First-principles data

formula  symmetry  case  experiment  theory  result
Zr$_3$SiO$_8$  No. 47  -  -  DFT (r2SCAN)  volume 10.3 Å³/atom
Ag$_6$InSn  No. 123  under biaxial strain of +1% in the (001) plane  -  DFT-LDA  strain perpendicular to the (001) plane -1.612 %
Ba$_2$SrTi$_3$O$_9$  No. 38  -  -  DFT (PBE)  heat of formation -3.12 eV/atom
K$_5$AuSb$_2$  No. 166  -  -  HSE06@PBE  calculated electronic band gap 1.35 eV
NiPS$_3$ (nickel phosphorus trisulfide)  No. 12  -  ordered moment = 1.05 μB (monoclinic layered honeycomb, for Ni, quoted from earlier experiment)  DFT-LDA  highest spin magnetic moment among all atomic sites 0.983 Bohr magnetons
Ni$_2$PbAs  No. 62  -  -  DFT (PBE)  magnetization M 0.00 μB per atom
Cd4HgS5  Imm2  +1% biaxial strain in the (001) plane  -  HSE06+D3(BJ)  calculated min. direct gap 1.721 eV
SnGe$_5$Si$_2$  No. 160  at 1.5 GPa  -  DFT (PBE)  volume 23.8 Å³/atom
SnSe$_2$ (tin diselenide)  No. 227  lattice parameters set to SnS$_2$ values  -  DFT-LDA  electronic density of states near the Fermi level (within about 0.4 eV) 0.315 states/eV per atom
BaSnCl$_4$  No. 166  -  -  GLLB-SC  calculated electronic band gap 6.00 eV
TlF (thallium fluoride)  No. 221  -  TlF (Pma2): volume = 21.63 Å³/atom (diffraction)  DFT (r2SCAN)  volume 18.9 Å³/atom
Pb$_2$HfTiO$_6$  No. 99  -  -  DFT (PBEsol)  directional harmonic mean hole mass ⟨1/m$_h$*⟩⁻¹ 0.512 m_0; energy difference ΔE with respect to the Amm2 phase -9.49 meV/atom
ZrGe$_2$ (zirconium digermanide)  No. 70  lattice parameters set to TiGe$_2$ values  -  DFT (PBEsol)  ⟨d$_{NN}$⟩ 2.603 angstrom; average nearest-neighbor distance at the 10-coordinate Zr site 2.769 angstrom
GaAl$_2$N$_3$  No. 156  -  GaAl2N3 (alloy, P63mc): band gap = 4.87 eV (film, optical transmittance and reflectance)  rSCAN  calculated electronic band gap 3.41 eV
A15 Nb$_3$Pt  No. 223  under biaxial strain of +1% in the (001) plane  -  DFT (PBEsol)  electronic density of states near the Fermi level (within about 0.2 eV) 1.230 states/eV per atom; strain energy E$_s$ 4.657 meV/atom; direction-averaged in-plane stress σ$_{ip}$ (positive for tension) 4.441 GPa
Sr$_2$TiIrS$_6$  No. 87  -  -  PW91  electronic density of states near the Fermi level (within about 0.2 eV) 0.437 states/eV per atom